Calculated properties

* Pt6AlSi2 in P-62m: r2SCAN cell volume per atom 15 A^3/atom
* Ni2GaSi3 in Pn-3m: revTPSS theoretical energy band gap 0.0 eV
* Y3O2 in P63/mmc: PBEsol bulk modulus B0 74 GPa
* LaYMgTeSe3 in Pnma: r2SCAN enthalpy of formation -1.9 eV atom⁻¹
* LaScSi2B2O10 in Pc: HSE06 magnetic moment 0.0 μB per atom
* CrTaMo2O10 in P21/m: r2SCAN+U cell volume per atom 12 A^3/atom
* Sm23Mg4Pt7 in P63mc: r2SCAN enthalpy of formation -0.6 eV atom⁻¹
* B3SeS2 in C2/m: HSE06 cell volume per atom 17 A^3/atom
* Zn9Al4Sb4Se9 in I-4: r2SCAN magnetic moment 0.0 μB per atom
* BeWN2 in P63mc: HSE06 cell volume per atom 9 A^3/atom
* Cs6MgGe8 in Pa-3: r2SCAN ρ 3.63 g/cm^3, E_hull (compound itself excluded from the hull) 14 meV per atom, cohesion energy 2.76 eV atom⁻¹
* barium fluosilicate (BaSiF6) in R-3m, (11-20) facet: r2SCAN surface energy σ 0.3 J/m^2
* Ba2MgO2F2 in I4/mmm: r2SCAN cell volume per atom 17 A^3/atom
* Ca4Si3B18 in I-4m2: r2SCAN magnetic moment 0.0 μB per atom
* copper indium disulfide (CuInS2) in Cm, (0 1 0) facet: the study of adsorption in HSE06 (starting from r2SCAN's structures) (remark: at this coverage) HSE06 adsorption energy of H 0.35 eV
* Cs4KSnWO3F9 in Pm: HSE06 theoretical minimum direct band gap 5.47 eV, theoretical band gap including spin-orbit coupling 5.46 eV
* YCo4B2C in Cmmm, (131) surface: r2SCAN surface energy σ 1.8 J/m^2
* Hg2Zn2TeSe3 in C2: r2SCAN+rVV10 theoretical minimum direct band gap 0.41 eV
* BaHSi2B2O8F in P1: HSE06 theoretical minimum direct band gap 6.08 eV
* LiRhZnSn in F-43m: r2SCAN cell volume per atom 15 A^3/atom
* cubic Laves phase NdIr2, slab: large: RPBE RPBE adsorption energy difference E_ads(N) − E_ads(O) 0.45 eV
* CuAl in Pm-3m: r2SCAN cell volume per atom 13 A^3/atom [measured: CuAl (C2/m): volume = 14.03 Å³/atom (diffraction)]
* (0 1 0)-oriented Ca2DyNbO6 surface in Pc, against: GaAs: HSE06, as a correction to r2SCAN (remark: 4f levels left out) ionisation energy calculated with HSE06 7.14 eV, EA (HSE06) 1.74 eV
* Pd5Pt3SiAs15 in R3: r2SCAN magnetic moment 0.0 μB per atom
* Y7V8O24 in P1: r2SCAN ρ 5.37 g/cm^3, E_hull (compound itself excluded from the hull) 18 meV per atom
* CaBe3O4 in P-62c: r2SCAN cell volume per atom 10 A^3/atom
* Fe7AlB6 in Pmma: r2SCAN bulk modulus B0 227 GPa
* Ca15Eu(O2)16 in Amm2: r2SCAN cell volume per atom 12 A^3/atom
* HfNb2C2 in Immm: r2SCAN bulk modulus B0 214 GPa
* (10-10)-oriented Rh2BiTe surface in P-6m2: RPBE E_ads(H) from RPBE -0.41 eV, ΔE_ads(CO) at the RPBE level -1.51 eV, energy of adsorption of H minus that of CO using the Hammer–Hansen–Nørskov revised PBE (RPBE) functional 1.10 eV
* Mo19Si5B16 in P-4m2: r2SCAN cell volume per atom 11 A^3/atom
* CaBiGe(OH)Se3 in C2/m: the single-layer tool (HSE06, on r2SCAN+rVV10's structure) free-standing single-layer band gap calculated with the HSE06 hybrid functional 0.83 eV